At the DFT (PBEsol) level, B4 MgO (at 4.5 GPa) shows a conduction-band effective mass of 0.35 m0.

According to PBE+SOC, NaAgCl2 (P3m1) has a conduction-band effective mass of 0.40 m0.

At the DFT (PBE) level, Ba2PbHfO6 (P4/mmm) shows a conduction-band effective mass of 0.26 m0.

At the DFT (PBE) level, tetragonal BaTiO3 (P4mm) (-4.5% uniaxial strain along [001], other dimensions held) shows a conduction-band effective mass of 0.61 m0. Measurements on unstrained BaTiO3 (P4mm) find an electron mass of 6.5 m_e.

According to r2SCAN meta-GGA, Pb2ZrSnO6 (Pmm2) (+1.5% [100] uniaxial strain) has a conduction-band effective mass of 0.35 m0.

According to DFT-LDA, B2NP (P-6m2) has a conduction-band effective mass of 0.29 m0.

At the PBE+D3(BJ) level, Mo4SSe7 (Pm) (remark: doubtful) shows a conduction-band effective mass of 0.54 m0.

At the r2SCAN meta-GGA level, Ba2SrSn3O9 (Cmmm) shows a conduction-band effective mass of 0.20 m0.

At the r2SCAN meta-GGA level, Mg2Cd2SeTe3 (Amm2) shows a conduction-band effective mass of 0.16 m0.

At the DFT-LDA level, AuBiCl4 (Cmmm) shows a conduction-band effective mass of 0.45 m0.

At the r2SCAN meta-GGA level, Hf3Zr3N4O6 (Cm) (+3% [010] uniaxial strain) shows a conduction-band effective mass of 1.04 m0.

At the DFT (PBE) level, InAlO3 (R3c) shows a conduction-band effective mass of 0.27 m0.

At the GFN1-xTB (tight binding) level, GeSi9 (Cm) (-2% [010] uniaxial strain) shows a conduction-band effective mass of 0.37 m0.

At the DFT (PBEsol) level, LaBiAl2O6 (P4_2/mcm) (-3% (001) biaxial strain, out-of-plane dimension fixed) shows a conduction-band effective mass of 0.41 m0.

At the DFT (PBEsol) level, ScAl7N8 (P3m1) shows a conduction-band effective mass of 1.00 m0.

At the WC level, ZnSe (biaxial ε∥ = +2.4%, (001) plane) shows a conduction-band effective mass of 0.09 m0. As measured, unstrained ZnSe (zincblende, F-43m) has an electron mass of 0.14 m_e (300 K).

At the GFN1-xTB (tight binding) level, a two-dimensional structure of MoSSe (+1.5% in-plane uniaxial strain perpendicular to the shortest lattice vector) shows a conduction-band effective mass of 0.56 m0.

According to DFT (PBE), MgCdZnO3 (P3m1) has a conduction-band effective mass of 0.20 m0.

At the rVV10 level, Sc2Se2Te (R-3m) shows a conduction-band effective mass of 0.77 m0.

According to DFT (PBEsol), GaAl6Sb7 (R3m) has a conduction-band effective mass of 0.06 m0.

At the DFT (PBE) level, PbLa2ZrO6 (R32) shows a conduction-band effective mass of 1.76 m0.

According to PBE+D3(BJ), WMoS3Te (P3m1) has a conduction-band effective mass of 0.57 m0.

According to r2SCAN meta-GGA, Cu2O (Pn-3m) (biaxial ε∥ = -1.2%, (110) plane) has a conduction-band effective mass of 0.94 m0. Experimentally, unstrained Cu2O (cuprite, Pn-3m) has an electron mass of 1 m_e (single crystal, 1.2 K, magneto-absorption up to 32 T with exciton level fit).

According to DFT (PBE), RbGeBr2I (P4/mmm) has a conduction-band effective mass of 0.09 m0.

According to DFT (PBE), HfZrSe4 (I4_1/a) has a conduction-band effective mass of 0.26 m0.

According to DFT (PBE), LiLaTi2O6 (I-42m) (at 1.5 GPa) (remark: doubtful) has a conduction-band effective mass of 0.74 m0.

According to r2SCAN meta-GGA, Bi4O3S3 (P2/m) has a conduction-band effective mass of 0.29 m0.

According to PBEsol+D3(BJ), a two-dimensional structure of MoSTe (uniaxial ε = -2% along the shortest lattice translation) (remark: doubtful) has a conduction-band effective mass of 0.60 m0.

At the DFT-LDA level, GeSi2 (P-3m1) (-1% biaxial strain in the (0001) plane) shows a conduction-band effective mass of 0.26 m0.

At the rSCAN level, CsRbGeBr3I3 (C2) (at the lattice parameters of CsRbSnBr3I3) shows a conduction-band effective mass of 0.42 m0.

According to DFT (PBEsol), GaAlN2 (P3m1) (+2% [0001] uniaxial strain) has a conduction-band effective mass of 0.23 m0.

At the DFT (PBE) level, GeSi2O6 (C2) (biaxial ε∥ = +3%, (001) plane) shows a conduction-band effective mass of 0.57 m0.